We ran MACE-MPA-0 (machine-learned potential) on a neutral missing Y atom (VY) in Y2BiO2 (I4/mmm, no. 139) (-0.75% biaxial epitaxial strain on (001) (ordered-phase indexing), 25-atom simulation cell, elemental phases as reference) and found that its defect formation energy is 6.13 eV.
When neutral interstitial H (H_i) in Ba2BiTaO6 (Pm, no. 6) (30 atoms per supercell) is calculated with rev-vdW-DF2 (remark: doubtful: the moment doesn't fit the electron count, so bands are partly filled on this k-mesh), the net spin magnetic moment per cell is 0.666 μB and the highest spin moment of any atom is 0.142 μB.
We ran PBE on wurtzite gallium arsenide and found that its atomic volume is 24.0 Å³ per atom. In experiments on GaAs (F-43m), the volume is 22.59 Å³/atom (diffraction).
When HfZrSi2SeS (Imm2, no. 44) is calculated with PBEsol, the crystallographic density Dx is 7.053 g cm⁻³, the average nearest-neighbor distance is 2.616 Å, the lattice parameter a is 4.987 Å, the unit-cell parameter b is 4.988 Å, the c-axis lattice parameter is 16.54 Å and the Zr–neighbour distance averaged over the 9 closest atoms is 2.760 Å.